Simulation summary

FeBr2 (iron dibromide) [No. 58]
functional: r2SCAN+U+rVV10
total magnetic moment per atom: 0.00 μB/atom
experimental value: FeBr2 (P-3m1): saturation moment per atom = 1.416 μB (in a saturating field, 4.2 K, magnetization above the metamagnetic transition at 3.15 T)

Ga2TiS5 [Pnma]
functional: r2SCAN+rVV10
total magnetic moment per atom: 0.00 μB/atom

In2Se3 (indium sesquiselenide) [No. 160], without spin polarization
functional: r2SCAN+rVV10
volumetric mass density: 5.68 g/cm³
E_coh: 3.36 eV atom⁻¹
experimental value: In2Se3 (P63/mmc): density = 5.67 g/cm³; In2Se3 (phase not stated): cohesive energy = 3.05 eV per atom (heats of formation)

B2O5Si [No. 19]
functional: DFT (r2SCAN)
volumetric mass density: 2.78 g/cm³
energy relative to competing phases: 74 meV per atom
E_coh: 6.56 eV atom⁻¹

Cu7Na11O12 [No. 8]
functional: r2SCAN+U
total magnetic moment per atom: 0.00 μB/atom

C7HN [No. 62]
functional: DFT (r2SCAN)
bulk modulus: 55 GPa

BiIrO3 [No. 182]
functional: r2SCAN+rVV10
volumetric mass density: 10.70 g/cm³
energy relative to competing phases: 273 meV per atom
E_coh: 4.59 eV atom⁻¹

Ba3Hf2O7 [No. 139]
functional: hybrid DFT (HSE06)
computed bandgap: 5.19 eV

Bi3CaMg5 [No. 149]
functional: DFT (r2SCAN)
volumetric mass density: 5.05 g/cm³
energy relative to competing phases: 41 meV per atom
E_coh: 2.38 eV atom⁻¹
total DOS at the Fermi energy: 0.15 per eV per atom

Ga2Pt [No. 142]
functional: DFT (PBEsol)
volumetric mass density: 11.07 g/cm³
energy relative to competing phases: 50 meV per atom
total DOS at the Fermi energy: 0.36 per eV per atom

Mg3O2S [No. 59]
functional: r2SCAN+rVV10
volumetric mass density: 3.11 g/cm³
energy relative to competing phases: 110 meV per atom
E_coh: 4.84 eV atom⁻¹

Mn3Ni [No. 115]
functional: DFT (r2SCAN)
remark: the magnetic order is undecided
largest local moment: 3.63 μ_B
absolute value of the spin polarization at E_F: 0.00 %
energy of the lowest non-ferromagnetic order relative to the ferromagnetic state: -220 meV per magnetic atom